Comparing methods with experiment: volume

FeSeBr7 (Pc). Experiment gives 34.04 Å³/atom (diffraction). Calculations give 33.31 Å³/atom with r2SCAN+rVV10 and 33.51 Å³/atom with r2SCAN+U+rVV10.

Re2P (Pnma). Experiment gives 13.62 Å³/atom (diffraction). Calculations give 13.86 Å³/atom with DFT (PBE), 13.75 Å³/atom with rev-vdW-DF2, 13.45 Å³/atom with MS2, 13.48 Å³/atom with DFT (PBEsol), 13.64 Å³/atom with r2SCAN meta-GGA, 13.3 Å³/atom with DFT-LDA, 13.41 Å³/atom with revTPSS and 13.45 Å³/atom with HSE06 hybrid DFT.

RbCr5S8 (C2/m). In the lab it is 18.40 Å³/atom (diffraction). Calculations give 19.18 Å³/atom with PET-OMat-S (machine-learned potential), 18.96 Å³/atom with r2SCAN meta-GGA, 19.18 Å³/atom with SevenNet-l3i5 (machine-learned potential) and 18.09 Å³/atom with DFT (PBEsol).

(C6H18N2)Cl2 (P-1). In the lab it is 9.35 Å³/atom (293 K, diffraction). Calculations give 8.43 Å³/atom with r2SCAN+rVV10.